Simulation summary

NaLi3H4 in Pmmm, +1.5% biaxial strain in the (100) plane; SevenNet-0+D3(BJ) (machine-learned potential); strain-induced change in total energy 1.399 meV atom⁻¹; average in-plane stress (tensile positive) 1.683 GPa
Hf2ZrTiSe8 in P-42m; PBEsol (remark: without LO-TO splitting); top zone-centre optical mode 257 cm⁻¹
MgCd3Zn3O7 in Cm; PBE0@PBE; theoretical smallest direct gap 2.433 eV
LaYScBiO6 in Pm; optB86b-vdW; directionally averaged hole effective mass (harmonic mean) 2.393 m_0
CuO2 (copper peroxide) in Fd-3m, at 2 gigapascals; PBE; cell volume per atom 11.5 Å^3/atom; vs measured: CuO2 (Fmmm) at ambient pressure: volume = 18.93 Å³/atom (diffraction)
CaF2-type nickel disilicide, -1.6% uniaxial strain parallel to [001]; PET-OMAD-S (machine-learned potential); cell volume per atom 13.0 Å^3/atom; vs measured: unstrained NiSi2 (Fm-3m): volume = 13.17 Å³/atom (diffraction)
PbAl2S4 in Cccm, under biaxial strain of +2% in the (001) plane; PBE; CBM effective mass 0.57 m_0
HfVO4 in Cmmm, -1% uniaxial strain parallel to [001]; PBE; unit-cell parameter a 6.606 Å; cell length b 6.677 Å; cell parameter along the c axis 3.089 Å; density ρ 7.152 g/cc; mean NN distance 1.970 Å; minimum first-shell distance around Hf 2.064 Å
Pb2ZrTiO6 in Pmm2, +2.4% biaxial strain in the (010) plane; PBE; unit-cell parameter a 4.126 Å; cell length b 7.847 Å; cell parameter along the c axis 4.571 Å; density ρ 7.288 g/cc; mean NN distance 2.038 Å; minimum first-shell distance around Ti 1.738 Å
PbV2SnO6 in Fm-3m; PET-OMat-S (machine-learned potential); polycrystalline P-wave velocity 5.710 km s⁻¹; transverse wave speed c_T in a polycrystalline solid 2.684 km s⁻¹; θ_D from the mean sound velocity 391.4 K
orthorhombic Ca3Mn2O7 in Cmc21, +3% uniaxial strain parallel to [001]; r2SCAN; net magnetization 0.50 μ_B/atom
TiVCN in P4/mmm, lattice parameters set to TiNbCN values; PET-MAD-S 1.6 (machine-learned potential) (remark: without LO-TO splitting); top zone-centre optical mode 544 cm⁻¹
MnFePdNi in P4mm; PBEsol; formation energy from the elements 0.00 eV atom⁻¹
rock-salt silver chloride in Fm-3m, under biaxial strain of +1.6% in the (111) plane; PBEsol; CBM effective mass 0.26 m_0; vs measured: unstrained AgCl (Fm-3m): electron mass = 0.43 m_e (polaron)
Cd2SSe in P-4m2; PET-MAD-S 1.6+D3(BJ) (machine-learned potential); cell volume per atom 26.6 Å^3/atom
L10 NiFe; rSCAN; mean density of states in a window of roughly ±0.2 eV centred on E_F 0.605 states/eV per atom; mean Fermi velocity ⟨v_F⟩ 5.087 10⁵ m/s; spin polarization near the Fermi level -52.84 %; maximum spin magnetic moment on a single atom 2.881 Bohr magnetons; vs measured: Fe0.5Ni0.5 (alloy, Fm-3m): ordered moment = 2.54 μB (single crystal, for Fe, 300 K, disordered, neutron scattering)
TaN in I41md, -1% biaxial strain in the (001) plane; SevenNet-0+D3(BJ) (machine-learned potential); cell volume per atom 10.6 Å^3/atom; vs measured: unstrained TaN (P6/mmm): volume = 11.31 Å³/atom (diffraction)
Mg2InPO2 in I4/mmm; PBEsol; cell volume per atom 14.4 Å^3/atom
GaAs (gallium arsenide) in Pa-3, lattice parameters set to InAs values; PET-OMat-S (machine-learned potential); polycrystalline shear modulus in the Voigt-Reuss-Hill approximation 23.94 GPa; E_VRH 48.45 GPa; elastic modulus C11 51.14 GPa; elastic modulus C12 -0.77 GPa; elastic modulus C44 22.69 GPa; Voigt-Reuss-Hill Poisson ratio ν_VRH 0.012; vs measured: unstrained GaAs (F-43m): shear modulus = 46.6 GPa, Young's modulus = 117 GPa; unstrained GaAs (sphalerite, F-43m): Poisson's ratio = 0.29
Ba2ZrRuO6 in P4/mmm; SevenNet-0 (machine-learned potential) (remark: not the ground state); elastic modulus C44 68.19 GPa; Voigt-Reuss-Hill Poisson ratio ν_VRH 0.290; polycrystalline P-wave velocity 6.180 km s⁻¹; transverse wave speed c_T in a polycrystalline solid 3.363 km s⁻¹; θ_D from the mean sound velocity 458.1 K
half-Heusler YbNiSb; PBEsol; formation energy from the elements -0.68 eV atom⁻¹
HoP (holmium phosphide) in Fm-3m; r2SCAN (remark: not the ground state); mean density of states in a window of roughly ±0.2 eV centred on E_F 0.073 states/eV per atom; spin polarization near the Fermi level 24.72 %; maximum spin magnetic moment on a single atom 3.882 Bohr magnetons; vs measured: ordered moment = 8.8 μB (NaCl type, for Ho, low temperature, neutron diffraction)
GaAl2Sb3 in Imm2; GLLB-SC; theoretical energy band gap 1.33 eV
CuGaO2 (copper gallium oxide) in P3m1; PBE+D3(BJ); unit-cell parameter a 3.212 Å; cell parameter along the c axis 15.75 Å; density ρ 5.850 g/cc; mean NN distance 1.923 Å; min. NN distance for Cu 1.855 Å; vs measured: CuGaO2 (R-3m): density = 6.034 g/cm³ (X-ray)